Computed values

MACE-MPA-0 (machine-learned potential) run on SbInS2 in P-6m2 (remark: without LO-TO splitting) finished: highest phonon wavenumber at q = 0 (without LO–TO splitting) = 280 cm-1
PBE run on N2ScY in P4/mmm (remark: without LO-TO splitting) finished: highest phonon wavenumber at q = 0 (without LO–TO splitting) = 512 cm-1
SevenNet-0 (machine-learned potential) run on Ge3N8Si3 in R3 (remark: without LO-TO splitting) finished: highest phonon wavenumber at q = 0 (without LO–TO splitting) = 872 cm-1
PBEsol run on C2ScTa in R-3m, -0.8% biaxial strain in the (0001) plane (remark: without LO-TO splitting) finished: highest phonon wavenumber at q = 0 (without LO–TO splitting) = 723 cm-1
PET-OMat-S (machine-learned potential) run on CrMoTe6 in Fm-3m (remark: without LO-TO splitting) finished: highest phonon wavenumber at q = 0 (without LO–TO splitting) = 165 cm-1
PBEsol run on BiLi6P in P-6m2 (remark: without LO-TO splitting) finished: highest phonon wavenumber at q = 0 (without LO–TO splitting) = 492 cm-1
r2SCAN run on Ge3Si5 in Amm2 (remark: without LO-TO splitting) finished: highest phonon wavenumber at q = 0 (without LO–TO splitting) = 486 cm-1
revPBE run on AlGaN2 in P3m1 (remark: without LO-TO splitting) finished: highest phonon wavenumber at q = 0 (without LO–TO splitting) = 675 cm-1
MACE-MPA-0 (machine-learned potential) run on GeMg2O6Si in R3 (remark: without LO-TO splitting) finished: highest phonon wavenumber at q = 0 (without LO–TO splitting) = 712 cm-1
PET-MAD-S 1.6 (machine-learned potential) run on MoN3TaW in Amm2 (remark: without LO-TO splitting) finished: highest phonon wavenumber at q = 0 (without LO–TO splitting) = 542 cm-1
MACE-MPA-0 (machine-learned potential) run on NiSi4Zr in R-3m (remark: without LO-TO splitting) finished: highest phonon wavenumber at q = 0 (without LO–TO splitting) = 370 cm-1
PBE run on C8Si5Zr3 in P3m1, +1% uniaxial strain along [0001] (remark: without LO-TO splitting) finished: highest phonon wavenumber at q = 0 (without LO–TO splitting) = 843 cm-1
SevenNet-l3i5 (machine-learned potential) run on B1 AlN (remark: without LO-TO splitting) finished: highest phonon wavenumber at q = 0 (without LO–TO splitting) = 383 cm-1 [expt.: AlN (F-43m): highest zone-centre phonon = 646 cm⁻¹ (film, infrared spectroscopic ellipsometry)]
EAM (force field) run on TiCu in P-6m2, -2.4% biaxial strain in the (0001) plane, other dimensions held (remark: doubtful: it relaxed to a cell whose proportions differ from the given one's by over 8%; without LO-TO splitting) finished: highest phonon wavenumber at q = 0 (without LO–TO splitting) = 299 cm-1
MACE-MPA-0 (machine-learned potential) run on Mg2Zn3O5 in Cm (remark: without LO-TO splitting) finished: highest phonon wavenumber at q = 0 (without LO–TO splitting) = 539 cm-1
GFN1-xTB (tight binding) run on hcp Ru in P6_3/mmc (remark: without LO-TO splitting) finished: highest phonon wavenumber at q = 0 (without LO–TO splitting) = 200 cm-1